Computed values

orthorhombic Sn2SbS2I3 (No. 36) by r2SCAN+rVV10 => ΔH_f -0.42 eV per atom
orthorhombic LiSiB6 (No. 64) by r2SCAN+rVV10 with the gap of HSE06, with independent particles => imaginary part of the film's refractive index at 633 nm 0.00, real part of the film's complex refractive index at 633 nm 2.93
tetragonal Zr4O5N2 (No. 108) by DD-RSH-CAM with spin-orbit coupling => calculated energy gap 4.09 eV
kesterite-type Cu2ZnSiTe4, temperature: 900, bands: hse06, carriers: holes, doping: 19 by strained cells' levels (r2SCAN, without spin-orbit coupling) => valence-band deformation potential 2.2 eV
chalcopyrite NaPN2 (No. 122) by HISS => calculated electronic band gap at the HISS level 6.94 eV, calculated HISS minimum direct gap minus fundamental gap 0.16 eV
rhombohedral magnesium indium telluride (No. 166) by an independent-particle absorption spectrum (r2SCAN, shifted to HSE06+D3's gap) => calculated offset of the absorption edge above E_g 0.44 eV
trigonal WN2H2 (No. 164) by rev-vdW-DF2 => calculated density 8.40 g cm⁻³, decomposition energy (negative if stable) 248 meV/atom, D(E_F) 0.23 per eV per atom
tetragonal La3RuN5 (No. 140) by r2SCAN+rVV10, with independent particles => imaginary part of the film's refractive index at 248 nm 1.55, real part of the film's complex refractive index at 248 nm 2.54
rhombohedral KIrTe2 (No. 166) by r2SCAN+rVV10 => V/N 27.7 Å³/atom
cubic Y3AlB (No. 221), (1 1 0) surface plane by r²SCAN => work function φ 2.68 eV
FeNiPd2 (P4/mmm) by GGA-PBEsol => phonon-limited resistivity along the most conductive direction at 300 K 2.87 μΩ cm, average transport spin polarization P (phonon scattering only) 90 %, magnitude of the mean spin polarization P of the phonon-limited conductivity 90 %, highest spin polarisation of the phonon-limited conductivity along any direction 90 %
La2MgSiO6 (R-3), (02-21) surface by GGA-PBEsol => surface energy 1.41 J m-2
cubic LiInSi (No. 216) by r2SCAN+rVV10 => V/N 20.1 Å³/atom
ScAlO3 (C2/m), (100) surface by r²SCAN => ionization potential 6.69 eV
orthorhombic RbZnCl3 (No. 63), gap: G0W0 by the Bethe-Salpeter equation (on r2SCAN's bands) => BSE binding energy of the lowest singlet exciton 1.185 eV, first bright exciton energy above S_1 24 meV, energy of the first non-dark singlet exciton relative to the lowest singlet 24 meV, total oscillator strength f_tot of the first bright exciton 1.96 per nm³, lowest bright exciton oscillator strength for optimally polarised light 5.9 per nm³, E(S_1) − E(T_1) 277.9 meV
tetragonal Sr4Ge3O10 (No. 139) by r²SCAN => ΔH_f -2.54 eV per atom
Ga5Si2As5Te4 (C222) by r2SCAN+rVV10 => calculated density 5.14 g cm⁻³, decomposition energy (negative if stable) 38 meV/atom, cohesive energy 3.41 eV per atom
Cs4Na2Y2(O2)F10 (Fmmm), (100) surface by r2SCAN+rVV10 => surface energy 0.42 J m-2
orthorhombic CsDySb2Te5 (No. 62), (0 0 1) surface plane by r2SCAN+rVV10 (remark: 4f levels left out) => ionization potential 5.04 eV
monoclinic Ag2Hg2GaAsSe6 (No. 8) by r²SCAN => calculated minimum direct band gap 1.39 eV
triclinic strontium germanate (No. 2) by r²SCAN => calculated energy gap 4.13 eV [lab value: SrGeO3 (cubic perovskite, Pm-3m): band gap 2.7 eV]
monoclinic GeIr2S3 (No. 4), (1 0 0) surface plane by r2SCAN+rVV10 => ionization potential 5.41 eV
orthorhombic magnesium germanium arsenide (No. 33) by r²SCAN => calculated density 4.14 g cm⁻³, decomposition energy (negative if stable) 12 meV/atom, cohesive energy 3.19 eV per atom
monoclinic Na5AgBi2Mg2Cd2O12 (No. 3), temperature: 300 by Boltzmann equation in PET-MAD, on a structure that the potential relaxed and DFT didn't => isotropic average of the lattice thermal conductivity κ_l at 300 K from MLP-based BTE calculations 2.44 W m⁻¹ K⁻¹, κ_L along the highest-κ_L direction (BTE, MLIP, 300 K) 2.99 W m⁻¹ K⁻¹, lattice contribution to the thermal conductivity at 300 K, minimized over direction (Boltzmann equation, ML interatomic potential) 2.14 W m⁻¹ K⁻¹, max/min LTC anisotropy at 300 K (MLIP-BTE) 1.40, average isotopically pure lattice thermal conductivity at 300 K (BTE, machine-learning potential) 2.45 W m⁻¹ K⁻¹, mean relative phonon linewidth at 300 K (BTE, machine-learning potential) 3.19 %